DFT results

According to PBEsol, monoclinic SnGeSi2O8 in C2 (-1.6% uniaxial strain along [100]) has a calculated E_g^dir of 3.374 eV.
According to LDA, Ge4SSe3 in Pm (-0.8% biaxial strain in the (001) plane) has a calculated E_g of 0.61 eV. Measurements on GeS0.25Se0.75 (alloy, Pnma) find a band gap of 1.27 eV (nanostructure, diffuse reflectance).
According to r²SCAN, orthorhombic TaMnB2 in Amm2 (+1.5% biaxial strain in the (010) plane) has an electronic density of states near the Fermi level (within about 0.2 eV) of 0.265 states/eV per atom, a mean Fermi speed of 4.114 10⁵ m/s, a spin polarization near the Fermi level of 20.33 % and a maximum atom-resolved spin moment of 2.429 μB.
According to r²SCAN, rhombohedral LiGaTe2 in R3m (remark: without LO-TO splitting) has a top zone-centre optical mode of 384 cm-1. Experiment gives LiGaTe2 (I-42d) a highest zone-centre phonon of 340 cm⁻¹ (Raman and infrared spectra).
According to SevenNet-0 (machine-learned potential), rhombohedral KNbSe3 in R3m (remark: doubtful: the cell is unstable against strain in DFT) has a single-crystal elastic constant C11 of 56.38 GPa, a single-crystal elastic constant C12 of 41.59 GPa, a single-crystal elastic constant C13 of 30.07 GPa, a single-crystal elastic constant C33 of 55.80 GPa and a single-crystal elastic constant C44 of -8.63 GPa.
According to PBE, tetragonal LaYGa2O6 in P4/mmm has an average volume per atom of 11.7 Å3/atom.
According to r2SCAN+rVV10, trigonal VWCrN3 in P3m1 has an electronic density of states near the Fermi level (within about 0.2 eV) of 0.625 states/eV per atom.
At the PBE level, AlB2N3 in Cmc21 (+1.6% biaxial strain in the (010) plane, other dimensions held) shows a calculated E_g of 4.43 eV.
According to WC, orthorhombic HfSnO4 in Cmmm (+3% biaxial strain in the (001) plane) has a calculated E_g of 1.81 eV.
According to LAK, zinc-blende GaN in F-43m (at 3 GPa) has an average volume per atom of 11.6 Å3/atom. Measurements on GaN (P63mc) at ambient pressure find a volume of 11.52 Å³/atom (diffraction).
According to r²SCAN, Fe2Co3Pt3 in P-4m2 (+2.4% uniaxial strain along [001]) has an electronic density of states near the Fermi level (within about 0.2 eV) of 0.648 states/eV per atom, a spin polarization near the Fermi level of -53.53 % and a maximum atom-resolved spin moment of 3.292 μB.
At the vdW-DF-C09 level, orthorhombic LiH2N in Fddd shows an average volume per atom of 7.7 Å3/atom. In experiments on LiH2N (I-4), the volume is 8.13 Å³/atom (diffraction).